First-principles data

crystal	space group	functional	calculated least direct gap [eV]	measured
tetragonal Sb2 Sr1 Zn2	I4/mmm, #139	HSE06	0.34	Sb2 Sr1 Zn2 (P-3m1): band gap 0.27 eV (polycrystal, thermal gap from the Seebeck maximum)